Simulation summary

Crystal; Symmetry; System; Theory; Remark; Magnetic moment [μ_B/atom]; measured
Ti₃Pt₅; P2/m; -; HSE06 hybrid DFT; -; 0.00; -
MnN₂S₂; P3̄m1; -; TASK; -; 0.60; -
Ba₂CuSi₂O₇; P4̄2₁m; pressurized to 4 GPa; r2SCAN0; -; 0.08; -
Sr₃Fe₂Ge₄O₁₄; C2; -; r2SCAN meta-GGA; -; 0.00; -
Y₂MnZrS₆; R3; ↑↑ spin arrangement; DFT (PBEsol); -; 0.50; -
Nb₂VCr₂N₅; R3m; -; DFT (PBEsol); -; 0.33; -
Fe-langasite Sr₃Fe₃Si₂SbO₁₄; -; magnetic moments in a 120° arrangement; r2SCAN meta-GGA; -; 0.00; -
L21 TaCo₂Al; -; -; DFT (PBEsol); doubtful: the smearing may have much effect on the result; 0.49; saturation moment per atom 0.375 μB
Cr₃Hf₂Ta₃C₈; P2/m; ε_[001] = +1.5%, uniaxial; DFT (PBEsol); doubtful; 0.28; -
Mg₆MnAs₂; P6̄2m; P6̄2m ordering, 42% unlike pairs; DFT (PBEsol); not the ground state; 0.36; -
MnPd2Li; Fm-3m; -; PBEsol+SOC; -; 1.11; -
Fe₃CoMnNi; P4mm; under biaxial strain of +0.8% in the (001) plane; optB86b-vdW; -; 1.79; -
NiB₂O₄; C2/c; ↑↑ spin arrangement; PBEsol+U; -; 0.29; -
W₅Co; Cmmm; ε_[100] = -0.75%, uniaxial; r2SCAN meta-GGA; -; 0.36; -
La3FeAl2O9; Cmmm; -; AM05; -; 0.28; -
Mn₆FeGaO₂; Fm3̄m; -; PBEsol+SOC; -; 2.15; -